Simulation summary

[DFT (PBE)] A-type Sc2O3, (0001) facet, 11.1 Å thick layer: E_vac − E_VBM = 7.0 eV
[DFT (PBEsol)] Fe4Co (#12) (remark: doubtful): formation energy from the elements = 0.1 eV per atom
[AM05] MgZn2Te3 (P3m1), P substituting for Te (next to 1 Mg and 3 Zn), 8.33% P: theoretical widest DOS gap near the Fermi level EF = 1.515 eV, theoretical gap between the highest occupied and lowest unoccupied levels = 0.000 eV
[PW91] Pt2Mo-type VNi2, (010) facet, 5.3 Å thick layer: density of states within about 0.2 eV of the Fermi energy = 1.680 states/eV per atom
[GFN1-xTB (tight binding)] In2GaAlN4 (#6): bulk modulus K = 87 GPa
[rigid-ion Morse (force field)] rutile SnO2, (100) facet, 12.1 Å thick layer: surface energy γ = 2.2 J m⁻²
[DFT-LDA] AlN (Fm-3m), (001) surface, 10.1 Å film: E_vac − E_CBM = 1.6 eV [measured: AlN (P63mc): electron affinity = 1.9 eV]
[vdW-DF-cx] ordered Ta0.5Nb0.5N (#150): theoretical bandgap = 0.0 eV
[r2SCAN meta-GGA] TaNb2N3 (#38), (010) facet, 8.9 Å thick layer: density of states within about 0.2 eV of the Fermi energy = 0.493 states/eV per atom
[DFT (PBE)] Li2TaNbO6 (#146), neutral interstitial O (O_i), 40-atom supercell, elemental reference states: E_f = 1.8 eV
[r2SCAN meta-GGA] hcp Cu (#194), neutral N in an interstitial position (N_i), 36-atom supercell: maximum change in position of a host atom = 0.124 angstrom
[CHGNet 0.3.0 (machine-learned potential)] ordered Mg0.75Zn0.25O (#123), (110) facet, 4.2 Å thick layer: surface energy γ = 0.7 J m⁻²
[DFT-LDA] Zr4CN3 (#166), neutral N-on-C antisite (NC), 32-atom supercell, elemental reference states (remark: doubtful: it includes the strain energy of another functional's geometry): E_f = -2.4 eV
[DFT (PBEsol)] CoPtCu (#156), (11-20) facet, 5.3 Å thick layer: surface energy γ = 2.2 J m⁻²
[AM05] ZnSiN2 (#166), neutral N vacancy (VN), 28-atom supercell, elemental reference states (remark: doubtful: it includes the strain energy of another functional's geometry): E_f = 4.5 eV
[DFT-LDA] AgCuS (#63), neutral S-on-Ag antisite (SAg), 24-atom supercell, elemental reference states (remark: doubtful: it includes the strain energy of another functional's geometry): E_f = 0.5 eV
[DFT-LDA] TiS (#187) (remark: doubtful): density of states within about 0.2 eV of the Fermi energy = 0.193 states/eV per atom
[RPBE] ordered Ga0.8Al0.2P (#119), (100) facet, 5.8 Å thick layer (remark: doubtful: it includes the strain energy of another functional's geometry): surface energy γ = 0.7 J m⁻²
[HSE06@PBE] BiSbSe3, 2D sheet: E_vac − E_CBM = 4.8 eV
[DFT (PBEsol)] ordered CdS0.75Se0.25 (#156), Cu-on-Cd substitution (CuCd) (site 4 of 4), 1/16 substitution: theoretical widest DOS gap near the Fermi level EF = 0.700 eV, theoretical gap between the highest occupied and lowest unoccupied levels = 0.000 eV
[DFT (PBEsol)] GaBP2 (R3m), neutral Cu interstitial, under +1% of biaxial strain in the (0001) plane ({111} on the underlying cubic axes), 28-atom cell (remark: doubtful): cell spin magnetic moment = 0.002 Bohr magnetons, maximum local spin moment = 0.000 Bohr magnetons
[r2SCAN meta-GGA] LaBi2O4Cl (P4/mmm): lattice constant a = 3.953 angstrom, lattice parameter c = 9.157 angstrom [measured: a = 3.955, c = 9.127 Å (X-ray and neutron powder diffraction)]
[rev-vdW-DF2] GeBi2Te4 (#166), 2D sheet, N = 2 layers: E_vac − E_VBM = 5.0 eV
[DFT (PBE)] Ga5N2P2As (#160), (11-20) facet, 5.4 Å thick layer: theoretical minimum direct band gap = 0.814 eV
[DFT-LDA] 4H-SnS2, 2D sheet, N = 5 layers (remark: doubtful): E_vac − E_VBM = 6.7 eV [measured: SnS2 (P-3m1): ionisation energy = 6.54 eV]
[DFT (PBE)] Sc3NTe3 (#189), S-on-N substitution (SN), 1/4 substitution (remark: doubtful: it includes the strain energy of another functional's geometry): substitution energy = 0.5 eV
[r2SCAN+rVV10] RuNi3N (#12), (010) facet, 5.9 Å thick layer: density of states within about 0.2 eV of the Fermi energy = 1.172 states/eV per atom
[r2SCAN meta-GGA] CoGa, (110) film, about 12 Å thick, with Ti for the outermost Ga: density of states within about 0.2 eV of the Fermi energy = 0.773 states/eV per atom
[PET-MAD-S 1.6+D3(BJ) (machine-learned potential)] CdBrCl (#8): atomic volume = 27 Å3/atom
[DFT (PBEsol)] Bi2O2Se (I4/mmm), P substituting for Se, 1 in 5: theoretical gap between the highest occupied and lowest unoccupied levels = 0.000 eV
[DFT (PBEsol)] GeSi5 (#119), neutral Si vacancy (VSi) (site 3 of 3), 30-atom cell, Ge-rich growth conditions: E_f = 3.2 eV
[r2SCAN meta-GGA] In2O3 (Pbcn): lattice constant a = 7.975 angstrom, unit cell dimension b = 5.516 angstrom, lattice parameter c = 5.611 angstrom [measured: a = 7.929, b = 5.482, c = 5.59 Å (powder, on the paper's own axes)]